According to PBEsol, Al3Ga2As4Sb (R3m) has a volume of 23.9 A^3/atom.

According to r²SCAN, PbSn2SiGe4 (Pm) has a volume of 27.5 A^3/atom.

According to PBEsol, ScGa2InO6 (Cm) has a volume of 11.6 A^3/atom.

At the GFN1-xTB (tight binding) level, Sn6Ge3PbSi2 (C2) shows a volume of 29.4 A^3/atom.

At the PET-OMat-S (machine-learned potential) level, D022 Al3Ti shows a volume of 15.8 A^3/atom.

At the SevenNet-l3i5 (machine-learned potential) level, GaBNSb (R3m) shows a volume of 15.1 A^3/atom.

At the LDA level, Mo (Im-3m) shows a volume of 15.0 A^3/atom. In the lab, it shows a volume of 15.57 Å³/atom (diffraction).

According to PBEsol, NaCl-type GaN has a volume of 9.4 A^3/atom. Experiment gives GaN (P63mc) a volume of 11.52 Å³/atom (diffraction).

According to PBE, B2 RuHf (Pm-3m) has a volume of 17.0 A^3/atom. In experiments on RuHf (Pm-3m), the volume is 16.90 Å³/atom (diffraction).

At the PBE+D3(BJ) level, Sn2GeSe6 (P-31m) shows a volume of 24.6 A^3/atom.

At the r²SCAN level, ZnCdSeTe (P3m1) shows a volume of 28.6 A^3/atom.

At the PBE level, BiLiO3 (R-3c) shows a volume of 12.4 A^3/atom.

According to PBE, YSc4N5 (C2/m) has a volume of 12.2 A^3/atom.

At the PBEsol level, Cd4HgZn3Te8 (C2) shows a volume of 31.8 A^3/atom.

At the PET-OMat-S+D3(BJ) (machine-learned potential) level, 3C-SiC shows a volume of 10.3 A^3/atom. In experiments on it, the volume is 10.35 Å³/atom (diffraction).

According to rigid-ion Morse (force field), ZrSiGeO6 (P2) has a volume of 19.0 A^3/atom.